Compound & Symmetry & Case & Method & Remark & Result & lab value \\
\hline
rhombohedral CaAl2B2O7 & R32, no. 155 & under 8 GPa & TASK & - & calculated band gap 7.80 eV & - \\
Ti5ZnAl4 & P4/mmm & - & PBEsol & - & density of states within about 0.2 eV of the Fermi level 0.948 states/eV per atom; shear modulus (Hill average) 63.68 GPa; Young's modulus (Hill average) 162.5 GPa; elastic constant C11 185.2 GPa; elastic constant C12 79.11 GPa; elastic constant C13 97.85 GPa & - \\
rhombohedral CrF3 & R-3c, no. 167 & - & r²SCAN & - & volume 11.6 Å³ per atom & - \\
Rb4NbO4 & C2/m & - & r²SCAN & - & density of states within about 0.2 eV of the Fermi level 0.568 states/eV per atom & - \\
Mg3HgO4 & P4/mmm & - & r2SCAN+rVV10 & - & calculated band gap 0.00 eV & - \\
tetragonal Ti3W2Ru & P4/mmm, no. 123 & - & optB88-vdW & - & volume 15.5 Å³ per atom & - \\
Na2BaSnCl6 & R3 & - & B3LYP+SOC & without LO-TO splitting & top optical phonon 207 cm⁻¹ & - \\
hexagonal LaPtSn & P-6m2, no. 187 & - & r2SCAN+rVV10 & - & volume 24.7 Å³ per atom & LaPtSn (Pnma): volume = 23.63 Å³/atom (diffraction) \\
tetragonal RuAu & P4/nmm, no. 129 & - & PET-OMat-S (machine-learned potential) & - & energy of formation 0.17 eV per atom & - \\
HfGe2 & Cmcm & +1.5% biaxial strain in the (001) plane & PBEsol & - & density of states within about 0.2 eV of the Fermi level 0.272 states/eV per atom; energy relative to the unstrained cell 4.722 meV/atom; mean in-plane stress, positive in tension 2.840 GPa & - \\
orthorhombic ZnBiCl & Cmcm, no. 63 & - & rVV10 & - & energy of formation -0.54 eV per atom & - \\
tetragonal Pd2AgZn & P4/mmm, no. 123 & - & r²SCAN & - & resistivity times mean free path, ρλ (along c) 11.68 10⁻¹⁶ Ω m² & - \\
Ga2SbBi & P-4m2 & - & r²SCAN & - & lattice constant a 4.409 Å; lattice constant c 6.252 Å; density 6.424 g/cm³; mean distance to the nearest neighbour 2.689 Å; mean distance from Ga to its 4 nearest neighbours 2.703 Å & - \\
half-Heusler ZrRuTe & - & - & N12 & - & bulk modulus 156 GPa & - \\
In3Se2 & C2/m & - & PBEsol & - & calculated band gap 0.00 eV & - \\
tetragonal Mg2NbZn3 & P4/mmm, no. 123 & - & MACE-MPA-0 (machine-learned potential) & doubtful: it relaxed to a cell whose proportions differ from the given one's by over 8% & shear modulus (Hill average) 31.36 GPa; Young's modulus (Hill average) 81.80 GPa; elastic constant C11 121.1 GPa; elastic constant C12 41.16 GPa; elastic constant C13 56.71 GPa; elastic constant C33 81.17 GPa & - \\